rock-salt InN (space group Fm-3m), at 12 GPa; DFT-PBE; volume 12.4 Å³/atom; vs lab value: InN (P63mc) at ambient pressure: volume 15.39 Å³/atom (diffraction)
SnGe2Te3 (space group P4/mmm), at p = 8 GPa; PET-OMat-S (machine-learned potential); volume 25.4 Å³/atom
LiAg3 (space group I4/mmm); DFT-PBE; volume 17.2 Å³/atom
WTiMo2Te8 (space group Cm), biaxially strained by +1.5% in the (100) plane; rev-vdW-DF2; volume 26.0 Å³/atom
Pt2MnGa (space group Fm-3m); DFT-PBE; volume 15.2 Å³/atom
Ta5Nb (space group P2/m), +2.4% [001] uniaxial strain; DFT-r2SCAN; volume 18.2 Å³/atom
CdI2-type HfS2; rev-vdW-DF2; volume 22.0 Å³/atom
ordered HfS0.5Se1.5 (space group P3m1), biaxially strained by +2% in the (0001) plane; rev-vdW-DF2; volume 25.1 Å³/atom
BaFI (space group F-43m); PBE+D3; volume 36.6 Å³/atom; vs lab value: BaFI (P4/nmm): volume 28.74 Å³/atom (diffraction)
Sc4CdPb (space group P-6m2); DFT-PBEsol; volume 22.4 Å³/atom
ZrSiO4 (space group R-3m); PET-OMat-S (machine-learned potential); volume 22.8 Å³/atom; vs lab value: ZrSiO4 (I41/amd): volume 10.90 Å³/atom (diffraction)
Nb3W3Co6Ag (space group Cm); DFT-PBEsol; volume 13.3 Å³/atom
rock-salt PbTe; GFN1-xTB (tight binding); volume 30.2 Å³/atom; vs lab value: volume 33.61 Å³/atom (298 K, diffraction)
MoSSe (space group P-6m2), biaxially strained by +2.4% in the (0001) plane; PET-OMAD-S+D3(BJ) (machine-learned potential); volume 18.0 Å³/atom
SnHfO4 (space group P-421m), -1.5% [110] uniaxial strain; DFT-r2SCAN; volume 12.2 Å³/atom
ordered Sr0.5Ca0.5CuO2 (space group P4/mmm), biaxially strained by -3% in the (110) plane; DFT-PBEsol; volume 11.7 Å³/atom
perovskite-type YRh3B (space group Pm-3m), +1.5% biaxial strain in the (110) plane; DFT-r2SCAN; volume 14.8 Å³/atom; vs lab value: unstrained YRh3B (Pm-3m): volume 14.44 Å³/atom (diffraction)
ordered ZnGe0.25Si0.75N2 (space group P-4); DFT (LDA); volume 10.3 Å³/atom
Nb3Mo3C2N4 (space group P-3m1); PET-MAD-S 1.6 (machine-learned potential); volume 10.7 Å³/atom
Cs2SnPbI6 (space group P4/m); DFT-PBE; volume 49.9 Å³/atom
YCuSe2 (space group P21/c), biaxially strained by +3% in the (100) plane; PET-OMat-S+D3(BJ) (machine-learned potential); volume 20.7 Å³/atom
Cs3TiF7 (space group P4/mbm); DFT-PBEsol; volume 19.5 Å³/atom; vs lab value: volume 20.60 Å³/atom (diffraction)
ordered Ta0.5Nb0.5N (space group P-6m2), +1.5% [11-20] uniaxial strain; PET-OMat-S (machine-learned potential); volume 11.1 Å³/atom
Fe2PtNi (space group Pmmm); DFT (LDA); volume 11.8 Å³/atom